According to PBEsol+DMFT, Mo3S8V (space group P-6m2) (under an applied pressure of 1.5 GPa) has a computed band gap of 0.00 eV.

At the TASK level, Ni5AlSe2 (space group I4/mmm) shows a density of states N(E) averaged over approximately E_F ± 0.2 eV of 0.534 states/eV per atom.

According to GFN1-xTB (tight binding), AlGa4InN6 (space group Cmmm) (+0.8% uniaxial strain parallel to [001]) has a wavenumber of the lowest-lying optical phonon at the Brillouin zone centre (negative if imaginary) of -62.53 cm^-1.

At the MS-B86bl level, Au4Cd3La (space group P4/mmm) shows a density of states N(E) averaged over approximately E_F ± 0.2 eV of 0.400 states/eV per atom.

According to GFN1-xTB (tight binding), ordered Ge0.8Si0.2C (space group Cm) has a density of states N(E) averaged over approximately E_F ± 0.2 eV of 0.104 states/eV per atom.

At the r2SCAN+D3(BJ) level, C2H8ClNOSi (space group P-1) shows a formation energy from the elements of -0.36 eV/atom.

At the rVV10 level, C8H6N2S6 (space group P21/c) shows a mean atomic volume of 13.3 Å³/atom. Measurements on it find a volume of 13.60 Å³/atom (150 K, diffraction).

At the r2SCAN level, As2GePb (space group I-42d) (same cell size and shape as CdGeAs2) shows a computed band gap of 0.00 eV.

At the r2SCAN+rVV10 level, C2H8ZnN2O4Te2 (space group P21/c) (under an applied pressure of 8 GPa) (remark: doubtful) shows a directionally averaged hole effective mass (harmonic mean) of 0.813 m₀.

At the HSE06 level, CuSiP2 (space group I-42d) (remark: doubtful: it includes the strain energy of another functional's geometry) shows a formation energy from the elements of -0.09 eV/atom.

At the PET-OMat-S (machine-learned potential) level, Ba2CuPt (space group R3m) (-0.75% equibiaxial strain in (0001)) shows a mean atomic volume of 37.1 Å³/atom.

At the r2SCAN level, La3Pt4Sc (space group P4/mmm) shows a VRH shear modulus G of 21.20 GPa, a modulus of elasticity (Hill average) of 59.51 GPa, an elastic constant C11 of 134.4 GPa, an elastic constant C12 of 78.08 GPa, an elastic constant C13 of 84.10 GPa and an elastic constant C33 of 167.0 GPa.

At the r2SCAN+D3(BJ) level, VPtS2Te2 (space group P2/m) shows a mean atomic volume of 22.5 Å³/atom.

According to PBEsol, NpSi3 (space group P4/mmm) (+1.6% equibiaxial strain in (001)) has a magnetic moment of 0.00 μB/atom.

According to PBEsol+DMFT, Ag3Ni5 (space group Cmmm) has a long-time d-shell moment in the paramagnet (maximum over sites) of 0.450 μ_B, a maximum instantaneous local moment of a d shell of 1.023 μ_B and a quasiparticle mass enhancement of 3.034.

At the HSE06 level, ordered In0.75Al0.25P0.75As0.25 (space group P3m1) ((0001) in-plane biaxial strain of -2.25%, no out-of-plane cell relaxation) shows a computed direct band gap of 1.508 eV, a directionally averaged hole effective mass (harmonic mean) of 0.244 m₀, a strain energy of 14.20 meV/atom and a ⟨σ_∥⟩ (tension positive) of -4.212 GPa.

At the CHGNet 0.3.0 (machine-learned potential) level, In5CN4 (space group I4/m) (+1.5% biaxial strain in the (110) plane) shows a mean atomic volume of 13.9 Å³/atom.

According to PBEsol, Be3Cd2Te5 (space group I-4m2) has an electron effective mass of 0.22 m₀.

According to PET-OMat-S (machine-learned potential), Co2Fe3NiPt6 (space group Amm2) (under an applied pressure of 1.5 GPa) has a mean atomic volume of 13.0 Å³/atom.

At the SOGGA level, Ag6InNi3Sb (space group Cm) (+1% uniaxial strain parallel to [010]) shows a density of states N(E) averaged over approximately E_F ± 0.4 eV of 0.544 states/eV per atom.

According to PBEsol, Ni2In-type FeGeMn (+3% uniaxial strain parallel to [1-100]) has a magnetic moment of 0.91 μB/atom.

At the RPA@r2SCAN level, ordered Sc0.625Ga0.375N (space group Cmm2) shows a total energy with respect to the P2/m-ordered phase of -5.170 meV/atom.

According to HSE06, Mg2PbSe2Te (space group P3m1) has a computed direct band gap of 1.983 eV.

At the PBEsol level, CrNTi2 (space group R3m) shows a density of states N(E) averaged over approximately E_F ± 0.2 eV of 0.836 states/eV per atom, an average v_F of 2.426 10⁵ m/s, a spin polarization ratio near the Fermi energy of 2.50 % and a largest atomic spin magnetic moment of 2.062 μ_B.

According to MACE-MPA-0 (machine-learned potential), Al4Fe7In (space group P-3m1) has a mean atomic volume of 13.0 Å³/atom.

At the PBEsol+DMFT level, MnFe3B4 (space group C2/m) shows a long-time d-shell moment in the paramagnet (maximum over sites) of 1.607 μ_B and a maximum instantaneous local moment of a d shell of 2.388 μ_B.

According to PBEsol, NbMoRuCo (space group F-43m) (+1.2% uniaxial strain along [111]) has an average v_F of 1.862 10⁵ m/s, a spin polarization ratio near the Fermi energy of -29.37 %, a largest atomic spin magnetic moment of 0.427 μ_B, an E_MCA (positive: easy axis, negative: easy plane) of -0.003 meV/atom, an E_MCA/V (easy axis positive) of -0.034 MJ/m³ and a strain energy of 0.434 meV/atom.

At the PBEsol level, silver selenide (space group Cmcm) shows a transverse sound velocity v_t of the polycrystalline aggregate of 1.132 km s⁻¹ and a Debye temperature derived from elastic moduli of 136.0 K. In the lab, Ag2Se (P212121) shows a Debye temperature of 141 K (298 K).

At the PBEsol level, C2HfN2TaTi2 (space group C2/m) shows a density of states N(E) averaged over approximately E_F ± 0.4 eV of 0.333 states/eV per atom.

At the vdW-DF-C09 level, CrNbPt14 (space group P-1) (remark: doubtful: it includes the strain energy of another functional's geometry) shows a formation energy from the elements of -0.25 eV/atom.

At the HSE06 level, silver tetracyanoborate (space group P-43m) (+0.8% equibiaxial strain in (001)) shows a computed band gap of 6.04 eV.

According to PBEsol, cubic titanium disulfide (space group Fd-3m) (-0.8% uniaxial strain parallel to [001]) has a strain energy of 0.302 meV/atom and a σ_uniaxial (tensile > 0) of -0.471 GPa.